First-principles data

## Al$_3$AsGa$_3$P$_5$ in #156, (0001) plane strained biaxially by +1%, remaining dimensions unchanged
PBEsol results
theoretical smallest valence-to-conduction band gap at the same k-point: 1.219 eV

## Sb$_4$SeTe$_5$ in #1
rev-vdW-DF2 results
remark: doubtful: the gap is so narrow that the bands may be crossed or inverted
theoretical smallest valence-to-conduction band gap at the same k-point: 0.142 eV

## BaCaMoO$_8$W in #82
HSE06 results
theoretical smallest valence-to-conduction band gap at the same k-point: 5.334 eV

## BaHf$_2$O$_6$Sr in #123
HSE06@PBE results
theoretical smallest valence-to-conduction band gap at the same k-point: 5.707 eV

## Ag3AsSe3 in R3c
PBE results
theoretical smallest valence-to-conduction band gap at the same k-point: 1.223 eV

## α-quartz silicon dioxide
PBE results
theoretical smallest valence-to-conduction band gap at the same k-point: 5.976 eV
experiment: SiO2 (P42/mnm): optical gap = 8.75 eV (single crystal, 290 K, optical absorption threshold)

## Al$_2$BaHfO$_6$ in #155
HSE06@PBE results
theoretical smallest valence-to-conduction band gap at the same k-point: 5.095 eV

## GeO$_6$Si$_2$ in #5, (100) biaxial strain, ε = +1.6%
HSE06@PBE results
theoretical smallest valence-to-conduction band gap at the same k-point: 6.847 eV